First-principles data

compound; space group; case; theory; remark; result; experiment
ScCu3In2O6(010); C2/m; 9.8 Å film; DFT-HSE06; -; EA 3.12 eV; -
Ga2AlSb3; Cm; -; optB88-vdW; doubtful: it includes the strain energy of another functional's geometry; ΔEf -0.17 eV atom⁻¹; -
CdI2-type MgI2; P-3m1; -; r2SCAN+D3(BJ); -; "second-order elastic constant C44 5.29 GPa; Poisson's ratio (Hill) 0.252"; -
TaMoN2; P-3m1; -; vdW-DF-cx; -; density of states within about 0.4 eV of the Fermi energy 0.418 states/eV per atom; -
Cd4S2TeSe; Pmm2; Sb substitutional on Se, 1 in 4; PET-OMat-S (machine-learned potential); -; substitution energy 1.97 eV; -
L12 scandium trialuminide(111); -; 14.1 Å film; WC; -; density of states within about 0.2 eV of the Fermi energy 0.410 states/eV per atom; -
GaAl2Sb3(11-20); P3m1; 6.6 Å film; PBE+D3; doubtful: it includes the strain energy of another functional's geometry; γ_surf 0.68 J/m^2; -
TiSeTe; P-6m2; Sb substituting for Te, 1 in 8; DFT (LDA); doubtful: it includes the strain energy of another functional's geometry; substitution energy 0.87 eV; -
NaCl-type sodium iodide(110); -; 4.5 Å film; DFT-PBEsol; -; γ_surf 0.19 J/m^2; -
SnSi3CGe3; Pmm2; -; DFT-PBEsol; -; density of states within about 0.4 eV of the Fermi energy 0.175 states/eV per atom; -
2H-molybdenum disulphide; -; neutral Li at an interstitial site, 24-atom cell, S-rich; DFT-PBE; doubtful: it includes the strain energy of another functional's geometry; ΔEf -0.36 eV; -
niobium nitride(110); I41md; 7.1 Å film; LAK; -; calculated electronic band gap 0.17 eV; bulk NbN (Fm-3m): band gap = 0 eV (a metal, no gap)
L12 PtCu3; -; neutral Cu vacancy, 32-atom cell, Cu-rich; DFT-PBEsol; -; ΔEf 1.53 eV; -
Au3In2Sb(010); C2/m; 10.5 Å film; MACE-MPA-0 (machine-learned potential); -; γ_surf 0.25 J/m^2; -
HfTiTe2Se2; -; atomically thin sheet; DFT-PBE; -; "mean nearest-neighbour distance 2.680 Å; thickness excluding van der Waals radii 3.720 Å; a-axis lattice constant 3.734 Å; b-axis length 6.510 Å; average distance between Se and its 3 nearest neighbours 2.618 Å; average distance between Te and its 3 nearest neighbours 2.853 Å"; -
Cu2ZnHfSe4; I-4; -; DFT-PBEsol; -; "a-axis lattice constant 5.624 Å; c-axis lattice parameter 11.34 Å"; -